First-principles data

Pt32F (P-43m) (no spin) was studied in DFT (r2SCAN), where its V/N equals 15.3 A^3/atom.
Within r2SCANh, SrZr(AsO₄)₂ (C2/m) is found to have a V/N of 14.9 A^3/atom.
Gd(OH)S (P2₁/m) was studied in DFT (r2SCAN), where its V/N equals 16.1 A^3/atom.
Within r2SCAN+rVV10, zinc-blende cuprous iodide is found to have a V/N of 26.7 A^3/atom. In the lab, it shows a volume of 27.74 Å³/atom (diffraction).
Within DFT (r2SCAN), Sc₁₂ZrAl₃ (P6̄m2) is found to have a V/N of 22.6 A^3/atom.
MgGeAs2 (I-42d) was studied in r2SCANh, where its V/N equals 24.5 A^3/atom.
CsAgZrTe3 (P21/m) was studied in r2SCAN+rVV10, where its V/N equals 34.0 A^3/atom.
V₄GaN₂ (Cmcm) was studied in DFT (r2SCAN), where its V/N equals 11.0 A^3/atom.
Within DFT (r2SCAN), Li₂NiGa (F4̄3m) is found to have a V/N of 12.4 A^3/atom.
Cs₂Pd₂Hg (Immm) was studied in DFT (r2SCAN), where its V/N equals 30.8 A^3/atom.
Sr₂PdSn₆ (Cmce) was studied in DFT (PBEsol), where its V/N equals 27.6 A^3/atom.
ordered Mg₀.₇₅Zn₀.₂₅Se (Pmn2₁) was studied in DFT (r2SCAN), where its V/N equals 25.3 A^3/atom.
jacobsite (Mn ferrite) was studied in r2SCAN+U, where its V/N equals 11.1 A^3/atom. As measured, MnFe2O4 (Fd-3m) has a volume of 10.96 Å³/atom (diffraction).
CdZnGe₂As₄ (I4̄) was studied in r2SCAN+rVV10, where its V/N equals 23.6 A^3/atom.
LaVGe3 (P63/mmc) was studied in DFT (PBEsol), where its V/N equals 18.7 A^3/atom.
Ta₄₄PdB₉₀ (C2/m) was studied in DFT (r2SCAN), where its V/N equals 9.1 A^3/atom.
RhPd15B8 (Cm) was studied in DFT (r2SCAN), where its V/N equals 12.6 A^3/atom.
Within r2SCAN+rVV10, YCu3Te3 (R-3) is found to have a V/N of 23.5 A^3/atom.
Y₄BeBr₅ (C2/m) was studied in DFT (r2SCAN), where its V/N equals 28.6 A^3/atom.
Within DFT (r2SCAN), Ti₈Ru₇Al₁₅ (Imm2) (spin-paired calculation) is found to have a V/N of 15.0 A^3/atom.
Within r2SCAN+rVV10, Cu₈Cd₄Sn₃OsTe₈Se₈ (Imm2) is found to have a V/N of 26.3 A^3/atom.
Within DFT (r2SCAN), Nd₅AgTe₄ (Immm) is found to have a V/N of 31.6 A^3/atom.
MgNiIn₄ (Cmcm) was studied in DFT (r2SCAN), where its V/N equals 21.4 A^3/atom.
Within DFT (r2SCAN), Sr₃CaHf₄O₁₂ (Pm) is found to have a V/N of 13.4 A^3/atom.